DFT-PBE gives ilmenite-type LiNbO3 (remark: doubtful: it includes the strain energy of another functional's geometry) a ΔEf of -2.59 eV atom⁻¹. When LiNbO3 (rhombohedral, R3c) is measured, the formation enthalpy is -1342 kJ/mol (powder, 298 K, oxide melt solution calorimetry with thermochemical cycle).
rev-vdW-DF2 gives Co2NiSi6 [P-3m1, no. 164] a ΔEf of -0.45 eV atom⁻¹.
r2SCAN+rVV10 gives HfNbO6Sr2 [P4/mmm, no. 123] a ΔEf of -3.39 eV atom⁻¹.
PBE+U predicts that CrF7Hf [P21, no. 4] has a ΔEf of -3.56 eV atom⁻¹.